With GGA-PBE, we obtain for ScGa3Al2P6 (space group P3m1) a volume of 21.8 Å³ per atom. With r²SCAN, we obtain for HfTa₅N₆ (space group P6̄2m) a volume of 11.5 Å³ per atom. Calculations on Ge₂Sn (space group P3m1) (-1.5% (0001) biaxial strain) with GFN1-xTB (tight binding) yield a volume of 26.4 Å³ per atom. Calculations on WGeSi (space group Amm2) (+1% uniaxial deformation along [010]) with AM05 yield a volume of 14.1 Å³ per atom. Calculations on NbLiF₆ (space group R3̄) with GGA-PBE yield a volume of 14.4 Å³ per atom. Calculations on PbGeHf₂O₆ (space group P4/mmm) with GGA-PBEsol yield a volume of 13.7 Å³ per atom. With GGA-PBEsol, we obtain for InSc₂B₂N₅ (space group R3̄m) a volume of 9.2 Å³ per atom. Experiment gives BaF2 (Fm-3m) a volume of 19.86 Å³/atom (diffraction). Calculations on cubic BaF₂ with GGA-PBE yield a volume of 20.6 Å³ per atom. Calculations on FeCoB (space group Fmmm) with r²SCAN yield a volume of 8.9 Å³ per atom. When Cu2CdSnSe4 (I-42m) is measured, the volume is 24.26 Å³/atom (diffraction). Calculations on stannite Cu2CdSnSe4 (space group I-42m) with r²SCAN yield a volume of 24.6 Å³ per atom. Calculations on VNbP₂ (space group Imm2) with GGA-PBE yield a volume of 14.7 Å³ per atom. Calculations on SnSi₂O₆ (space group C222) with GGA-PBEsol yield a volume of 16.3 Å³ per atom. As measured, unstrained NbO2 (I41/a) has a volume of 11.69 Å³/atom (diffraction). With GGA-PBEsol, we obtain for NbO₂ (space group I4₁/amd) (+1% uniaxial deformation along [110]) a volume of 11.7 Å³ per atom. Measurements on WN (P-6m2) find a volume of 10.23 Å³/atom (diffraction). With GGA-PBE, we obtain for delta-WN a volume of 10.3 Å³ per atom. With GGA-PBEsol, we obtain for Ga₂PbSnP₂As₂ (space group Cm) a volume of 21.4 Å³ per atom. With MACE-MPA-0 (machine-learned potential), we obtain for SnSc₂CdO₆ (space group P6̄m2) (under 6 GPa) a volume of 13.0 Å³ per atom. In the lab, unstrained Cu4Na2S3 (C2/m) shows a volume of 16.50 Å³/atom (diffraction). Calculations on Cu₄Na₂S₃ (space group C2/m) (+2.4% (010) biaxial strain) with r²SCAN yield a volume of 16.9 Å³ per atom. With PBE+D4, we obtain for ordered Cd₀.₅Zn₀.₅Se (space group P4̄m2) a volume of 25.6 Å³ per atom. Calculations on GeSi₂N₄ (space group Pm) with GGA-PBE yield a volume of 11.3 Å³ per atom. With PET-OMat-S (machine-learned potential), we obtain for HfTiO4 (space group P-4m2) a volume of 10.7 Å³ per atom. With r²SCAN, we obtain for Hf3N4 (space group I-43d) a volume of 15.3 Å³ per atom. With GGA-PBEsol, we obtain for Ti₃Hf₃CN₅ (space group P2/m) a volume of 10.6 Å³ per atom. Calculations on Sn₃TiS₃Se₅ (space group Pm) with PBE+D3(BJ) yield a volume of 23.5 Å³ per atom. Calculations on VCr₂As₂I₂ (space group C2/m) (+2.4% uniaxial deformation along [001]) with GGA-PBEsol yield a volume of 22.7 Å³ per atom.